First-principles data

| Compound | Symmetry | System | Method | Remark | Result | experiment |
|---|---|---|---|---|---|---|
| MnFe7 | Fm-3m, cubic | - | DFT-HSE06 | - | formation energy from the elements 0.08 eV per atom | - |
| RbNaCdF6 | P312, trigonal | +4.5% shear deformation between [11-20] and [0001] | DFT-r2SCAN | doubtful: two programs disagree under PBEsol | minimum first-shell distance around F 2.052 Å | - |
| TiSnPtS6 | P3m1, trigonal | - | mBEEF | doubtful: it includes the strain energy of another functional's geometry | formation energy from the elements -0.72 eV per atom | - |
| wurtzite CdSe | P63mc, hexagonal | - | PBEsol+D3 | without LO-TO splitting | highest Γ-point phonon frequency 196 cm-1 | - |
| YZrBi | I4/mmm, tetragonal | using the ScZrBi cell parameters | r²SCAN+SOC | - | computed bandgap 0.00 eV | - |
| NaCaCoH6 | F-43m, cubic | - | LAK | - | electron band mass 0.77 m0 | - |
| Ca3La2 | R-3m | at 8 GPa | SOGGA | - | electronic density of states near the Fermi level (within about 0.2 eV) 1.312 states/eV per atom | - |
| MgZnO2 | R3m, rhombohedral | -2% biaxial strain parallel to (0001) | HSE06@PBE | - | computed Eg (direct) 3.502 eV | MgZnO2 (alloy, P63mc): band gap 4.5 eV (film) |
| CdHg4Zn3Se8 | R3m, rhombohedral | - | DFT-PBEsol | - | computed bandgap 0.00 eV | - |
| Be4S3O | P-43m, cubic | - | DFT-PBEsol | without LO-TO splitting | highest Γ-point phonon frequency 703 cm-1 | - |
| Sr2TeI2 | P-3m1, trigonal | -1% biaxial strain parallel to (0001) | vdW-DF-cx | - | cell volume per atom 40.8 Å^3/atom | - |
| SnGeSi | P-3m1 | - | rSCAN | - | electronic density of states near the Fermi level (within about 0.2 eV) 0.023 states/eV per atom | - |
| In2Ga4AlN7 | Imm2, orthorhombic | - | GFN1-xTB (tight binding) | - | cell volume per atom 13.9 Å^3/atom | - |
| TiMoSi4C6 | Pmm2, orthorhombic | - | DFT-PBEsol | - | cell volume per atom 11.1 Å^3/atom | - |
| LaCo2Si | R-3m | - | DFT-r2SCAN | - | formation energy from the elements -0.35 eV per atom | - |
| PtCl3I | C2/m, monoclinic | +1.2% biaxial strain parallel to (001) | r²SCAN+D3(BJ) | doubtful: this method may have relaxed the cell to another structure than the given one; without LO-TO splitting | highest Γ-point phonon frequency 332 cm-1 | - |